Computed values

| formula | symmetry | system | method | remark | result | lab value |
|---|---|---|---|---|---|---|
| Ca2Mg4Zn | - | thin film exposing the (0001) face, approximately 15 Å thick, indexed in the ordered unit cell, with Li on the outermost Mg sites | r2SCAN | - | work function Φ 3.33 eV | - |
| Co3Sn2Se2 | R-3m | I substituting for Se, 1 in 8 | HSE06 | doubtful: the run may have ended in a false, metastable or unconverged electronic or spin state | DOS near E_F (about ±0.4 eV) 0.163 states/eV per atom; spin polarization around the Fermi energy 19.26 %; total spin moment per cell 16.95 μB; maximum atom-resolved spin moment 1.769 μB | - |
| ordered AuN2Te0.5Se0.5 | P1 | - | OFR2 | doubtful: it includes the strain energy of another functional's geometry | mixing enthalpy with respect to P-1 AuN2Te and P-1 AuN2Se 1.624 meV/atom | - |
| ordered CaAgAl0.5Ga2.5 | Amm2 | - | r2SCAN | - | DOS near E_F (about ±0.4 eV) 0.330 states/eV per atom; mixing enthalpy with respect to I4mm CaAgGa3 and I4mm CaAgAl3 17.13 meV/atom | - |
| GeNbPt | Pnma | (001) slab, 15.0 Å thin film | r2SCAN+SOC | - | work function Φ 4.53 eV | - |
| AgScZn2 | F-43m | - | HSE06 | - | DOS near E_F (about ±0.4 eV) 0.337 states/eV per atom | - |
| Se6Sn2TaTe2V | Pm | - | rev-vdW-DF2 | - | volume 26.1 Å³ per atom | - |
| AgCl3Mg | R-3 | neutral missing Cl atom (V_Cl), pure-element reservoirs, 40-atom supercell | HSE06 | doubtful: it includes the strain energy of another functional's geometry | energy of formation 3.36 eV | - |
| Al3Nb2Rh | P63/mmc | - | PET-MAD-S 1.6 (machine-learned potential) | - | Voigt–Reuss–Hill shear modulus 102.8 GPa; VRH Young's modulus 255.1 GPa; single-crystal elastic constant C11 287.3 GPa; single-crystal elastic constant C12 74.65 GPa; single-crystal elastic constant C13 112.2 GPa; single-crystal elastic constant C33 311.1 GPa | - |
| AuLa3S6 | P-1 | (110) slab, 7.1 Å thin film | PBEsol | - | computed minimum direct energy gap 1.017 eV | - |
| magnesium sulfide | P63mc | - | HSE06@PBE | - | computed energy gap 4.49 eV | - |
| I12NiSc7 | R-3 | neutral missing Sc atom (V_Sc) (10-fold site), pure-element reservoirs, 40-atom supercell | PBEsol | - | energy of formation 2.19 eV | - |
| Cl6Cu2Sn | R-3 | 2D slab, layer count 2 | vdW-DF-cx | - | electron effective mass m* 0.44 m_0 | - |
| LaSiTi | P4/nmm | - | HSE06 | - | computed energy gap 0.00 eV | - |
| Co3FePd2 | P3m1 | (11-20) slab, 6.5 Å thin film | EAM (force field) | - | surface formation energy 1.90 J m-2 | - |
| NbSnTa | I4mm | (100) slab, 5.3 Å thin film | HSE06 | doubtful: it includes the strain energy of another functional's geometry | surface formation energy 2.38 J m-2 | - |
| Cd5Se6Zn | P1 | Au dopant on a Cd site (Au_Cd) (site 1 of 5), sublattice concentration 1/10 | BEEF-vdW | - | computed largest energy gap near the Fermi level 0.349 eV; computed HOMO-LUMO gap 0.000 eV | - |
| BaCrO4 | I41/amd | (100) surface, 3.9 Å film | PBEsol | - | computed minimum direct energy gap 2.968 eV | bulk BaCrO4 (Pnma): optical gap = 2.63 eV (at an unstated temperature) |
| Al7Ir4PbTa4 | I4/mmm | intermediate pair | r2SCAN | - | minimum Pb–Pb separation 3.518 angstrom | - |
| ThCl4 | I41/a | (100) surface, 9.7 Å film | HSE06 | - | VBM depth below vacuum 9.19 eV | - |
| In2Ga3N5 | I-4m2 | neutral Cu interstitial, 50-atom cell, from the pure elements | LDA | doubtful: it includes the strain energy of another functional's geometry | energy of formation 3.29 eV | - |
| Ti2Si5C7 | R3m | N substituting for C (site 6 of 7), 14.3% N | r2SCAN | - | a-axis length 3.129 angstrom; c 54.38 angstrom; mean dopant–neighbour distance over the 4 closest atoms 1.935 angstrom; change in cell volume per atom -1.193 % | - |
| Cu2O2SSeY2 | Imma | - | HSE06 | - | computed energy gap 2.53 eV | - |
| ordered K0.5Na0.5SrBr3 | R3 | - | mTASK | - | electron effective mass m* 1.62 m_0 | - |
| PSb2Y3 | I4/mmm | - | PET-OMAD-S (machine-learned potential) | - | single-crystal elastic constant C44 27.25 GPa; ν_VRH 0.251; polycrystalline longitudinal elastic wave velocity v_l 4.670 km/s; polycrystalline transverse sound velocity 2.692 km/s; θ_D from elastic constants 299.0 K | - |
| Sn4PtS10 | C2/m | - | r2SCAN+D3(BJ) | - | a-axis length 31.38 angstrom; b 3.637 angstrom; c 5.837 angstrom; theoretical density 4.938 g/cm^3; avg. NN distance r_NN 2.502 angstrom; lattice angle β of the conventional cell 90.42 ° | - |
| LaO5TiY | P1 | neutral Ti-on-La antisite (Ti_La), simulation box of 32 atoms | RS-DDH | - | computed largest energy gap near the Fermi level 3.193 eV; computed HOMO-LUMO gap 2.251 eV; total spin moment per cell 1 μB; maximum atom-resolved spin moment 0.703 μB | - |
| Cu3NbSe3Te | R3m | neutral Se-on-Te antisite (Se_Te), pure-element reservoirs, 32-atom supercell | MACE-MPA-0 (machine-learned potential) | - | energy of formation -0.37 eV | - |
| MgY3Rh8 | Cm | neutral Rh-on-Y antisite (next to 3 Mg, 12 Rh and 1 Y), 36-atom cell, from the pure elements | HSE06 | doubtful: it includes the strain energy of another functional's geometry | energy of formation 3.16 eV | - |
| Mo2Se8TiW | Pmm2 | neutral interstitial Mo (Mo_i), simulation box of 24 atoms | optB86b-vdW | doubtful: the average over energy may be far from the value at the Fermi level itself, and can even change the other way | DOS near E_F (about ±0.4 eV) 0.125 states/eV per atom | - |
| WAlO4 | C2/m | Se substituting for O (site 3 of 3), 1 in 24 | mTASK | - | computed largest energy gap near the Fermi level 1.454 eV; computed HOMO-LUMO gap 1.454 eV | - |
| HfMo2N6Nb3 | P3m1 | O dopant on a N site (O_N) (site 5 of 6), 16.7% O-doped | HISS | - | DOS near E_F (about ±0.4 eV) 0.303 states/eV per atom | - |